compound & space group & system & lab value & method & remark & result \\
\hline
rhombohedral BiGaO$_3$ (bismuth gallium oxide) & No. 148 & - & - & r2SCAN+D3(BJ) & - & ΔH$_f$ -1.7 eV atom⁻¹ \\
tetragonal V$_2$ZnCu intermetallic & No. 99 & - & - & rev-vdW-DF2 & - & computed energy band gap 0.0 eV \\
WC-type niobium nitride & - & - & volume 10.44 Å³/atom (diffraction) & GGA-PBEsol & - & V/N 11 Å³/atom \\
monoclinic Pd$_4$AuSn intermetallic & No. 12 & -1.5% uniaxial strain along [001] & - & HSEsol & - & computed energy band gap 0.0 eV \\
monoclinic WAlO$_4$ (tungsten aluminum oxide) & No. 12 & -0.5% biaxial strain in the (010) plane & - & r²SCAN & - & strain energy 0.819 meV/atom; mean in-plane stress σ$_∥$ (positive = tensile) -2.685 GPa \\
orthorhombic Cs$_2$TiSe$_3$ (cesium titanium selenide) & No. 63 & -2% biaxial strain in the (010) plane & - & r²SCAN & - & wavenumber of the lowest-lying optical phonon at the Brillouin zone centre (negative if imaginary) 24.09 cm-1 \\
HgZn3Se3Te & P3m1 & - & - & r²SCAN & - & ΔH$_f$ -0.6 eV atom⁻¹ \\
orthorhombic PdAg intermetallic & No. 59 & - & - & r²SCAN & - & elastic Debye temperature θ$_D$ 264.0 K \\
monoclinic Ta$_2$SiGe$_3$ & No. 5 & - & - & LDA (VWN) & - & average DOS within approximately ±0.2 eV of the Fermi level 0.312 states/eV per atom \\
orthorhombic Pb$_3$S$_2$Se & No. 63 & - & - & HSE06 & - & computed energy band gap 0.8 eV \\
MgAgLiSiSe₃Te & P1 & - & - & HSE06 & - & wavenumber of the lowest-lying optical phonon at the Brillouin zone centre (negative if imaginary) 48.29 cm-1 \\
tetragonal Ga$_2$BiSb (gallium bismuth antimonide) & No. 115 & - & - & PET-OMAD-S (machine-learned potential) & - & bulk modulus B 43 GPa \\
c-boron nitride & - & -1% uniaxial strain along [001] & unstrained BN (zinc blende (cubic), F-43m): highest zone-centre phonon 1056 cm⁻¹ (Raman scattering) & r2SCAN+D3(BJ) & without LO-TO splitting & highest-frequency Γ mode without LO–TO splitting 1066 cm-1 \\
tetragonal Sc$_7$InN$_8$ (scandium indium nitride) & No. 139 & - & - & GGA-PBEsol & without LO-TO splitting & highest-frequency Γ mode without LO–TO splitting 619 cm-1 \\
monoclinic AlB$_3$NAs$_3$ & No. 6 & - & - & GGA-PBEsol & - & ΔH$_f$ 0.2 eV atom⁻¹ \\
rhombohedral CdAl$_4$As$_4$Se & No. 160 & - & - & r2SCAN+D3(BJ) & - & hole conductivity effective mass (directional harmonic mean) 0.305 m0 \\
FeTe & P63/mmc & - & volume 17.67 Å³/atom (diffraction) & optB86b-vdW & - & V/N 18 Å³/atom \\
tetragonal LiSrP (lithium strontium phosphide) & No. 129 & - & - & GGA-PBEsol & - & elastic Debye temperature θ$_D$ 380.2 K \\
tetragonal InGa$_2$P$_2$As & No. 119 & - & - & GGA-PBEsol & - & hole conductivity effective mass (directional harmonic mean) 0.127 m0; VRH shear modulus G 41.45 GPa; polycrystalline Young's modulus (Hill) 104.6 GPa; C$_{11}$ 135.9 GPa; C$_{12}$ 28.29 GPa \\
orthorhombic ScY$_2$N$_3$ (scandium yttrium nitride) & No. 71 & - & - & PET-OMat-S (machine-learned potential) & - & bulk modulus B 163 GPa \\
KLi6AsO6 & R-3m & - & - & GGA-PBEsol & - & elastic Debye temperature θ$_D$ 671.2 K \\
tetragonal AuSbO$_4$ & No. 82 & - & - & GGA-PBEsol & - & C$_{44}$ 16.11 GPa \\
MgY2HfO6 & R-3 & on the lattice of MgLa2HfO6 & - & HSE06 & - & computed energy band gap 5.8 eV \\
cubic SrGeCl$_6$ & No. 225 & - & - & HSE06 & - & ν$_{VRH}$ 0.343 \\